First-principles data

Q: What does DFT (r2SCAN) give for Mn2Pd5In [Pbam]?
A: The volume is 15.5 Å³/atom.

Q: What does DFT (r2SCAN) give for CaCePt<sub>2</sub>As<sub>2</sub> [P-3m1]?
A: The volume is 21.5 Å³/atom.

Q: What does DFT (r2SCAN) give for Hf<sub>2</sub>Pt<sub>2</sub>GaBi [I-42d]?
A: The volume is 21.0 Å³/atom.

Q: What does r²SCAN+U give for FeRuO<sub>4</sub> [I4<sub>1</sub>md]?
A: The volume is 10.5 Å³/atom.

Task: estimate the r²SCAN+rVV10 result for Cs<sub>2</sub>Dy<sub>2</sub>Se<sub>3</sub>S [P3m1].
Answer: volume 30.8 Å³/atom

Q: What does r²SCAN+U give for SrFe<sub>3</sub>Cr<sub>9</sub>O<sub>19</sub> [P6<sub>3</sub>/mmc]?
A: The volume is 10.5 Å³/atom.

Task: estimate the DFT (r2SCAN) result for Y<sub>2</sub>ScCu<sub>4</sub>Si<sub>4</sub> [Immm].
Answer: volume 16.2 Å³/atom

Task: estimate the DFT (r2SCAN) result for ZrPt<sub>2</sub>Zn<sub>2</sub> [I4/mmm].
Answer: volume 16.8 Å³/atom

Q: What does DFT (r2SCAN) give for Ag<sub>2</sub>MgF<sub>4</sub> [Cmmm]?
A: The volume is 15.8 Å³/atom.

Task: estimate the DFT (r2SCAN) result for Hf<sub>2</sub>FeP [P2<sub>1</sub>/m].
Answer: volume 16.5 Å³/atom

Task: estimate the r²SCAN+rVV10 result for Cs<sub>2</sub>CaThS<sub>4</sub> [P2/m].
Answer: volume 30.6 Å³/atom

Task: estimate the DFT (r2SCAN) result for VCo<sub>2</sub>Pt [P4/mmm].
Answer: volume 12.4 Å³/atom

Task: estimate the DFT (r2SCAN) result for YRu<sub>2</sub>RhC [P4/mmm].
Answer: volume 14.2 Å³/atom

Q: What does r²SCAN+U give for CsNpI6 [R-3m]?
A: The volume is 48.8 Å³/atom.

Q: What does DFT (r2SCAN) give for Y<sub>2</sub>Ni<sub>7</sub>Zn<sub>3</sub> [P2/m]?
A: The volume is 14.0 Å³/atom.

Q: What does DFT (r2SCAN) give for RaCoCm2S5 [I4/mcm]?
A: The volume is 23.1 Å³/atom.

Q: What does r²SCAN+rVV10 give for RbMgZrSe<sub>3</sub> [P2<sub>1</sub>/m]?
A: The volume is 28.2 Å³/atom.

When C4H12I5N (C2/c) is measured, the volume is 17.30 Å³/atom (296 K, diffraction).
Task: estimate the r²SCAN+rVV10 result for C<sub>4</sub>H<sub>12</sub>I<sub>5</sub>N [C2/c].
Answer: volume 16.5 Å³/atom

Task: estimate the DFT (r2SCAN) result for Ti<sub>4</sub>CrIn<sub>3</sub> [P4/mmm].
Answer: volume 17.8 Å³/atom

Task: estimate the DFT (r2SCAN) result for Ag<sub>2</sub>Au<sub>6</sub>Zn [P4<sub>2</sub>/mnm].
Answer: volume 17.1 Å³/atom

Task: estimate the r²SCAN+U+rVV10 result for Cs<sub>3</sub>NaCr<sub>2</sub>Cl<sub>9</sub> [P-3m1].
Answer: volume 26.1 Å³/atom

Q: What does DFT (r2SCAN) give for Cu<sub>8</sub>AuZn<sub>4</sub> [Pmm2]?
A: The volume is 12.9 Å³/atom.

Q: What does DFT (r2SCAN) give for TiCo<sub>3</sub>Zn<sub>2</sub> [Cmmm]?
A: The volume is 12.2 Å³/atom.

In experiments on MgH2 (P42/mnm), the volume is 10.27 Å³/atom (diffraction).
Task: estimate the DFT (r2SCAN) result for γ-magnesium hydride.
Answer: volume 9.9 Å³/atom